SOGGA11-X run on cubic LiCa4B3N6 in Im-3m, No. 229 finished: calculated energy band gap = 5.24 eV
MS-PBEl run on tetragonal CaPbTe2 in P4/mmm, No. 123 finished: calculated energy band gap = 1.03 eV
r2SCANh run on KPt2Se3 in R-3m finished: calculated energy band gap = 1.60 eV
BEEF-vdW run on rhombohedral Lu2PbI2 in R-3m, No. 166, biaxially strained by -0.75% in the (0001) plane finished: V/N = 36.7 Å^3/atom
DFT (PBEsol) run on orthorhombic Fe5Ga in Cmmm, No. 65, biaxially strained by +0.8% in the (001) plane finished: V/N = 11.3 Å^3/atom
hybrid DFT (HSE06) run on rhombohedral Mn (elemental manganese) in R-3m, No. 166, biaxially strained by +2% in the (0001) plane finished: calculated energy band gap = 0.00 eV; vs measured: unstrained Mn (P4132): band gap 0 eV (a metal, no gap)
hybrid DFT (HSE06) run on stannite Cu2HgSnSe4 in I-42m finished: calculated energy band gap = 0.32 eV; vs measured: band gap 0.17 eV (stannite, 300 K, direct)
PET-OMAD-S (machine-learned potential) run on cubic ordered K0.25Na1.75Se in P-43m, No. 215 finished: isotropic shear modulus μ (Hill approximation) = 11.39 GPa, modulus of elasticity (Hill average) = 29.35 GPa, frequency of the highest optical mode at Γ in the computed cell = 206.6 cm⁻¹, mixing energy relative to Na2Se and K2Se in the Fm-3m structure = 18.69 meV/atom, Poisson's ratio (Voigt–Reuss–Hill average) = 0.288, longitudinal wave velocity of the polycrystalline aggregate = 3.835 km/s
hybrid DFT (HSE06) run on tetragonal Sr2ZnTe2F2 in P-4m2, No. 115 finished: min. optical phonon freq. at Γ (imag. as negative) = 62.00 cm⁻¹
BEEF-vdW run on cubic BaY2O4 (barium yttrium oxide) in Fd-3m, No. 227 finished: Poisson's ratio (Voigt–Reuss–Hill average) = 0.351, longitudinal wave velocity of the polycrystalline aggregate = 5.397 km/s, polycrystalline shear wave velocity = 2.585 km/s, θ_D from elastic constants = 329.8 K
HSE06+BSE run on orthorhombic SrO2 (strontium dioxide) in Cmcm, No. 63 finished: electron–hole binding energy of the lowest direct excitonic state = 2.724 eV
DFT (LDA) run on hexagonal Li2Be2PAs in P-6m2, No. 187 finished: calculated energy band gap = 1.16 eV
hybrid DFT (HSE06) run on hexagonal NbAg2 in P6/mmm, No. 191, under an applied pressure of 12 GPa finished: calculated energy band gap = 0.00 eV
DFT (r2SCAN) run on tetragonal GaAlPSb in P-4m2, No. 115 finished: hole effective mass m_h* harmonically averaged over directions = 0.194 m0
r2SCAN+SOC run on tetragonal W2Ru in P4/mmm, No. 123 finished: V/N = 15.3 Å^3/atom
DFT (LDA) run on monoclinic AgIn2S3I in Cm, No. 8 finished: min. optical phonon freq. at Γ (imag. as negative) = 21.94 cm⁻¹
DFT (PBEsol) run on orthorhombic La2Zn2Al4SiGe in Amm2, No. 38 finished: heat of formation = -0.48 eV per atom
HISS run on trigonal Hg2ZnSSe2 in P3m1, No. 156 finished: calculated energy band gap = 0.73 eV
PET-OMat-S (machine-learned potential) run on trigonal KNaCu2Se2 in P-3m1, No. 164 finished: elastic stiffness c44 = 12.77 GPa, Poisson's ratio (Voigt–Reuss–Hill average) = 0.277, longitudinal wave velocity of the polycrystalline aggregate = 3.894 km/s, polycrystalline shear wave velocity = 2.163 km/s, θ_D from elastic constants = 253.7 K
DFT (r2SCAN) run on rhombohedral ordered Sc0.5Al0.5N in R3m, No. 160, biaxially strained by +3% in the (0001) plane (remark: without LO-TO splitting) finished: maximum zone-center phonon frequency (no LO-TO splitting) = 686 cm⁻¹
EAM (force field) run on Ni2PtPd in P4/mmm (remark: without LO-TO splitting) finished: maximum zone-center phonon frequency (no LO-TO splitting) = 258 cm⁻¹
PET-OMat-S (machine-learned potential) run on cubic IrNi3 in Pm-3m, No. 221 finished: V/N = 11.8 Å^3/atom
DFT (r2SCAN) run on InGa3P3As in R3m finished: density = 4.595 g/cm^3, avg. NN distance r_NN = 2.397 Å, unit-cell parameter a = 3.971 Å, lattice parameter c = 39.05 Å, average distance from the As site to its 4 nearest neighbors = 2.443 Å
DFT (PBEsol) run on tetragonal In3Au4Zn in P4/mmm, No. 123, at the lattice parameters of Mg3Au4Zn finished: DOS within ~0.2 eV of E_F = 0.314 states/eV per atom
DFT (r2SCAN) run on monoclinic Ba3CdSn2O8 in Pm, No. 6 finished: V/N = 16.2 Å^3/atom
DFT (PBEsol) run on Sb5AlN3P3 in P3m1 (remark: doubtful: it relaxed to a cell whose proportions differ from the given one's by over 8%) finished: heat of formation = 0.27 eV per atom
PET-MAD-S 1.6 (machine-learned potential) run on NbRuP in F-43m finished: isotropic shear modulus μ (Hill approximation) = 71.98 GPa, modulus of elasticity (Hill average) = 190.3 GPa, elastic stiffness c11 = 268.1 GPa, elastic stiffness c12 = 133.5 GPa, elastic stiffness c44 = 75.28 GPa, Poisson's ratio (Voigt–Reuss–Hill average) = 0.322
mBEEF run on orthorhombic CoGe2 (cobalt digermanide) in Cmce, No. 64, sheared by +1.8% between the [001] and [100] axes finished: DOS within ~0.4 eV of E_F = 0.409 states/eV per atom
hybrid DFT (HSE06) run on monoclinic CoPt2 in C2/m, No. 12 finished: net magnetic moment μ = 0.98 μB/atom
Hartree-Fock run on tetragonal Cu2ScAlSe4 in I-42m, No. 121, biaxially strained by +1% in the (001) plane finished: strain energy E_s = 1.105 meV/atom, half-trace of the in-plane stress tensor (compression negative) = 0.700 GPa
hybrid DFT (HSE06) run on rhombohedral HfSeH2 in R3m, No. 160, ε_biax = -2.25% in the (0001) plane, all other strains zero finished: calculated lowest direct bandgap = 1.248 eV, strain energy E_s = 12.43 meV/atom, half-trace of the in-plane stress tensor (compression negative) = -7.805 GPa
hybrid DFT (HSE06) run on tetragonal IrPtCu in P4/nmm, No. 129 (remark: without LO-TO splitting) finished: maximum zone-center phonon frequency (no LO-TO splitting) = 230 cm⁻¹